DFT results

NbVW (#74) was studied in PET-MAD-S 1.6 (machine-learned potential) (remark: without LO-TO splitting), where its highest optical phonon frequency at Γ equals 351 cm⁻¹. AlB2-type calcium disilicide (#191) (at 2.5 GPa) was studied in HISS, where its theoretical bandgap energy equals 0.00 eV. In the lab, CaSi2 (6-layer polytype, R-3m) at ambient pressure shows a band gap of 0 eV (metallic, no gap). CoMn7 (#225) was studied in BLYP, where its average DOS within approximately ±0.2 eV of the Fermi level equals 1.416 states/eV per atom and its maximum spin magnetic moment on a single atom equals 0.003 μ_B. CoSnSi (#11) was studied in r²SCAN (remark: without LO-TO splitting), where its highest optical phonon frequency at Γ equals 417 cm⁻¹. Sb3GaS4Te2 (#8) was studied in r2SCAN+D3(BJ), where its bulk elastic modulus equals 28 GPa. KAg2VO4 (I-42m) was studied in HSE, where its theoretical bandgap energy equals 2.78 eV. tricalcium dinitride (#164) (biaxial ε∥ = -1.2%, (10-10) plane) was studied in GW (G₀W₀@r2SCAN), where its theoretical bandgap energy equals 2.74 eV. As measured, unstrained Ca3N2 (α, anti-bixbyite, Ia-3) has a band gap of 1.55 eV. Ca3SSe2 (#71) was studied in GGA-PBEsol, where its static refractive index n(0) averaged over directions equals 2.374. L12 FePt3 (+1.6% equibiaxial strain in (001), other strain components zero) was studied in r2SCAN+rVV10 (remark: not the ground state), where its magnetic moment per atom equals 1.20 μB/atom. Experimentally, unstrained Fe0.25Pt0.75 (alloy, Fm-3m) has a saturation moment per atom of 0.94 μB (4.2 K, magnetization). Zr2InMg (#123) was studied in GGA-PBEsol, where its (ρλ)_avg over directions equals 12.22 10⁻¹⁶ Ω m², its resistivity–mean free path product in the basal plane equals 9.650 10⁻¹⁶ Ω m², its ρ0λ along c equals 26.09 10⁻¹⁶ Ω m² and its Poisson's ratio νH in the Hill approximation equals 0.326. In3Al2P4Sb (#44) (ε_[100] = +1.6%, uniaxial) was studied in r²SCAN, where its min. optical phonon freq. at Γ (imag. as negative) equals 47.03 cm⁻¹. La4Mg3Ga (#166) (ε_[1-100] = +3%, uniaxial) was studied in LDA, where its average DOS within approximately ±0.2 eV of the Fermi level equals 1.132 states/eV per atom. Within r²SCAN, Cd2Hg2ZnS5 (#119) is found to have an E_form of -0.61 eV per atom. Within LAK, LiIBr2 (#194) is found to have a theoretical bandgap energy of 1.17 eV. rubidium iodate (#31) was studied in PBE0-1/3+SOC, where its theoretical bandgap energy equals 5.46 eV. In experiments on RbIO3 (R3m), the optical gap is 4.0 eV (at an unstated temperature). cubic perovskite potassium trifluoromagnesate ([001], [110] shear strain component = +3.38%) was studied in GGA-PBEsol, where its min. optical phonon freq. at Γ (imag. as negative) equals 134.8 cm⁻¹, its lattice thermal conductivity (κxx + κyy + κzz)/3 at room temperature equals 5.944 W m⁻¹ K⁻¹ and its orientation-averaged phonon thermal conductivity at room temperature for isotopically pure material equals 5.993 W m⁻¹ K⁻¹. As measured, unstrained KMgF3 (Pm-3m) has a thermal conductivity of 10 W/(m K) (295 K).